MgTe [Fm-3m] | mBEEF | average volume per atom 26.0 Å³/atom [lab value: MgTe (P63mc): volume 32.42 Å³/atom (diffraction)]
Zr2Ti2C3 [C2/m, no. 12], [001], [010] shear strain component = +3% | DFT-r2SCAN | average nearest-neighbor distance 2.169 Å | d_min(Zr–first shell) 2.292 Å | maximum first-shell bond length around zirconium 2.411 Å
Cu2CdSiTe4 [Ama2, no. 40] | DFT-PBEsol | E_f -0.11 eV per atom
CuV3O8 [C2/m, no. 12], under biaxial strain of -0.5% in the (010) plane | DFT-PBEsol (remark: doubtful: the result may have an error that comes from the set-up or the analysis) | net spin moment 0.00 Bohr magnetons per atom
C16H14IN3S2 [P1, no. 1], external pressure of 3 GPa | PBEsol+D3 (remark: doubtful) | reciprocal of the direction-averaged inverse hole effective mass 6.438 m0
Ba2PtCuAl4 [Amm2] | DFT (LDA) | average volume per atom 22.7 Å³/atom
HgSb2SeSCl2 [Cm, no. 8] | DFT-r2SCAN | theoretical E_gap 1.23 eV
C6H4Br2O2S [Pc, no. 7], under biaxial strain of +2% in the (001) plane | DD-r²SCANH | theoretical minimum direct energy gap 5.796 eV
CeNi [Cmcm, no. 63], uniaxial strain ε = +0.5% along [010] | MGGAC | density of electronic states g(E) within roughly 0.2 eV on either side of the Fermi level 2.015 states/eV per atom | average Fermi velocity 1.702 10⁵ m/s
Ga2Te5 [C2/c] | HLE16 | reciprocal of the direction-averaged inverse hole effective mass 0.951 m0
Cd2TaN3 [C2/m, no. 12], uniaxial strain ε = +2.4% along [100] | M05 | theoretical E_gap 2.74 eV
SrNiBr6 [R-3, no. 148] | DFT-r2SCAN | bulk modulus B0 27 GPa
Cs2LiInCl6 [Fm-3m, no. 225], using the Cs2LiFeCl6 cell parameters | DFT-PBEsol (remark: doubtful) | reciprocal of the direction-averaged inverse hole effective mass 1.190 m0
NiAs-type IrSn, under biaxial strain of -1.5% in the (11-20) plane | DFT (LDA) | average volume per atom 18.9 Å³/atom [lab value: unstrained IrSn (P63/mmc): volume 19.05 Å³/atom (diffraction)]
Cs4Au2PBi [Amm2, no. 38] | PET-OMat-S+D3(BJ) (machine-learned potential) | bulk modulus B0 18 GPa
Al8GaSi [P1, no. 1] | PET-OMAD-S (machine-learned potential) (remark: doubtful) | minimum optical phonon frequency ω_min at the Γ point (imaginary modes negative) 104.2 cm^-1